Computed values

* Sn2TeO5 (space group C2/c, #15): GGA-PBE (remark: doubtful: it includes the strain energy of another functional's geometry) formation enthalpy -0.9 eV per atom
* zincblende tin carbide (space group F-43m, #216): GGA-PBEsol compression modulus 134 GPa
* VTaCSi (space group R3m): GGA-PBE atomic volume 13 Å³ per atom
* HfNbGe2O8 (space group P-4m2), at 3 GPa: GGA-PBE atomic volume 11 Å³ per atom
* GaAl2 (space group C2/c), at 12 GPa: GGA-PBEsol atomic volume 15 Å³ per atom
* InAlAsP (space group P3m1): MACE-MPA-0 (machine-learned potential) formation enthalpy -0.4 eV per atom
* AgCuSe (space group P4/nmm): GGA-PBEsol atomic volume 17 Å³ per atom; vs experiment: AgCuSe (Pmmn): volume = 17.57 Å³/atom (diffraction)
* In2Ga3P2As3 (space group Imm2, #44), under 2 GPa pressure: LDA hole eff. mass (directional harmonic avg.) 0.081 m0